* Mg5CdS6 (P31m, #157): HSE06 hybrid DFT calculated direct band gap 4.12 eV, bandgap calculated with spin–orbit coupling (SOC) 4.09 eV
* Al2MoO6 (Pbcn, #60): r²SCAN+U density ρ 4.80 g/cm3, E_hull (compound itself excluded from the hull) 57 meV atom⁻¹
* NiTiTe2 (Cmce): r²SCAN+rVV10 enthalpy of formation -0.67 eV/atom
* Y2InAl2 (Cmmm, #65): r2SCAN meta-GGA density ρ 4.99 g/cm3, E_hull (compound itself excluded from the hull) 28 meV atom⁻¹, cohesive energy per atom 4.13 eV/atom, DOS at EF 0.52 per eV per atom
* Na3AsSe3 (P213): HSE06 hybrid DFT calculated electronic band gap 2.83 eV
* ThFeAsN (P4/nmm, #129): HSE06 hybrid DFT calculated electronic band gap 1.02 eV
* Ca12Fe8Zr8GeSi3O48 (I-4, #82): r²SCAN+U net magnetic moment μ 0.00 μ_B/atom
* FeGaGe (I4mm, #107): r2SCAN meta-GGA largest atomic magnetic moment 1.86 μB, saturation magnetisation μ_0M_s 0.00 T, magnitude of the spin polarization at the Fermi level 0.00 %, E(lowest non-FM order) − E(FM) -54 meV per magnetic atom
* La4PtTe3 (Cmmm, #65): HSE06 hybrid DFT calculated electronic band gap 0.00 eV
* ZnAlAsS (Pmn21): HSE06 hybrid DFT calculated direct band gap 2.52 eV, bandgap calculated with spin–orbit coupling (SOC) 2.48 eV, density ρ 3.86 g/cm3, E_hull (compound itself excluded from the hull) 2 meV atom⁻¹
* MnCo (Pm-3m, #221): r²SCAN+rVV10 bulk modulus 214 GPa
* Lu16Bi15MoO48 (R3, #146): r2SCAN meta-GGA density ρ 9.46 g/cm3, E_hull (compound itself excluded from the hull) 80 meV atom⁻¹, cohesive energy per atom 5.60 eV/atom
* Hf14ZrTaO32 (P1, #1): r2SCAN meta-GGA volume 11.5 Å³ per atom
* double perovskite Sr2CdTeO6: r²SCAN+rVV10 calculated electronic band gap 2.61 eV [observed: band gap = 3.8 eV (powder, diffuse reflectance)]
* La3N2 (C2/m, #12): r²SCAN+rVV10 G 35 GPa, Young modulus 89 GPa
* Hf5O2N5 (C2/m, #12): r2SCAN meta-GGA volume 11.6 Å³ per atom